First-principles data

compound, symmetry, system, theory, result, measured
ZrNiSi, P4/nmm, -, r2SCAN, lattice parameter along the a axis 3.768 angstrom; c 6.376 angstrom, -
Pd5AuAg2, Pbam, -, r2SCAN, lattice parameter along the a axis 5.618 angstrom; unit cell dimension b 11.24 angstrom; c 3.993 angstrom, -
Sr2MgAg, P4/mmm, -, r2SCAN, lattice parameter along the a axis 3.978 angstrom; c 8.351 angstrom, -
NbBr2I2, Immm, "Se substituting for I (site 1 of 2), 1 in 16", HSE06+D3, lattice parameter along the a axis 7.590 angstrom; unit cell dimension b 8.667 angstrom; c 10.21 angstrom; ⟨d⟩ from the doped site to its 2 NNs 2.462 angstrom; relative change in volume per atom -0.365 %, -
MgLaNi2As2, C2/m, "Mg-site Cd, 1 of 4 replaced", r2SCAN, lattice parameter along the a axis 7.152 angstrom; unit cell dimension b 4.125 angstrom; c 7.131 angstrom; ⟨d⟩ from the doped site to its 12 NNs 2.791 angstrom; relative change in volume per atom 1.229 %, -
CuGaTe2, -, "(110) film, about 8 Å thick", PBEsol, lattice parameter along the a axis 7.327 angstrom; unit cell dimension b 7.327 angstrom; average distance from each atom to its closest neighbor 2.531 angstrom; thickness t measured between outermost atomic centres 6.992 angstrom, -
In3PAsSb, P-4m2, -, r2SCAN, lattice parameter along the a axis 4.381 angstrom; c 18.53 angstrom, -
Si2GeSn, Pmm2, -, r2SCAN, lattice parameter along the a axis 4.051 angstrom; unit cell dimension b 4.077 angstrom; c 11.64 angstrom, -
Mg5ZnO6, P-3m1, "Hg substituting for Zn, 1 in 4", r2SCAN, lattice parameter along the a axis 3.001 angstrom; c 14.74 angstrom; ⟨d⟩ from the doped site to its 6 NNs 2.292 angstrom; relative change in volume per atom 2.349 %, -
Ti4AlSiN2, P-6m2, -, r2SCAN, lattice parameter along the a axis 2.976 angstrom; c 13.20 angstrom, -
YNi4In, F-43m, "Ni-site Co, 1 of 16 replaced", r2SCAN, lattice parameter along the a axis 6.999 angstrom; ⟨d⟩ from the doped site to its 6 NNs 2.457 angstrom; relative change in volume per atom 0.431 %, -
ZrRh3Ge2, P6_3/mmc, -, r2SCAN, lattice parameter along the a axis 4.252 angstrom; c 11.72 angstrom, -
PtAl8, I4/mmm, -, r2SCAN, lattice parameter along the a axis 8.400 angstrom; c 3.950 angstrom, -
Sn8Ge7Si, P1, "Sn-site As (site 3 of 8), 1 of 16 replaced", r2SCAN, lattice parameter along the a axis 4.310 angstrom; unit cell dimension b 7.465 angstrom; c 14.79 angstrom; ⟨d⟩ from the doped site to its 4 NNs 2.599 angstrom; relative change in volume per atom -0.825 %, -
V3B2, P4/mbm, "vanadium-site La (12-fold site), 1 of 18 replaced", PBEsol, lattice parameter along the a axis 5.747 angstrom; c 3.027 angstrom; ⟨d⟩ from the doped site to its 12 NNs 2.604 angstrom; relative change in volume per atom 3.957 %, -
ferroelectric LiNbO3, R3c, "Sn substituting for Li, 1 in 8", r2SCAN, lattice parameter along the a axis 5.272 angstrom; c 13.83 angstrom; ⟨d⟩ from the doped site to its 6 NNs 2.395 angstrom; relative change in volume per atom 4.906 %, -
Ti2FeRh5B2, P4/mbm, "Cu substituting for Rh (14-fold site), 1 in 20", r2SCAN, lattice parameter along the a axis 9.104 angstrom; c 3.014 angstrom; ⟨d⟩ from the doped site to its 2 NNs 2.146 angstrom; relative change in volume per atom -0.373 %, -
Zr4S7Se, -, "S-site Cl (site 3 of 3) in a sheet, 1 of 21 replaced", r2SCAN, lattice parameter along the a axis 7.396 angstrom; thickness t measured between outermost atomic centres 3.156 angstrom; ⟨d⟩ from the doped site to its 3 NNs 2.727 angstrom; change in the in-plane area per atom -0.471 %, -
Cd3Hg2Se2Te3, Cm, -, r2SCAN, lattice parameter along the a axis 7.851 angstrom; unit cell dimension b 4.532 angstrom; c 18.65 angstrom, -
KTe3O6F, R-3, -, r2SCAN, lattice parameter along the a axis 9.462 angstrom; c 14.11 angstrom, "a = 9.486, c = 13.774 Å (diffraction)"
La3Cu2Zn7, C2/m, -, r2SCAN, "lattice parameter along the a axis 9.469 angstrom; unit cell dimension b 5.465 angstrom; c 9.299 angstrom; density ρ 7.351 g/cm³; average distance from each atom to its closest neighbor 2.729 angstrom; ∠(a, c) of the conventional cell 109.9 °", -
Ti5NbCo6, C2/m, "Co-site Cu (next to 5 Co, 2 Nb and 6 Ti), 1 of 12 replaced", r2SCAN, lattice parameter along the a axis 7.687 angstrom; unit cell dimension b 11.77 angstrom; c 4.076 angstrom; ⟨d⟩ from the doped site to its 13 NNs 2.700 angstrom; relative change in volume per atom 0.793 %, -
TiAl2Br8, C2/c, "Al-site Si, 1 of 8 replaced", r²SCAN+D3(BJ), lattice parameter along the a axis 18.25 angstrom; unit cell dimension b 7.866 angstrom; c 12.48 angstrom; ⟨d⟩ from the doped site to its 4 NNs 2.611 angstrom; relative change in volume per atom 1.570 %, -
FeSi, Pm-3m, "V substituting for Si, 1 in 16", r2SCAN, lattice parameter along the a axis 2.733 angstrom; ⟨d⟩ from the doped site to its 8 NNs 2.389 angstrom; relative change in volume per atom 0.651 %, -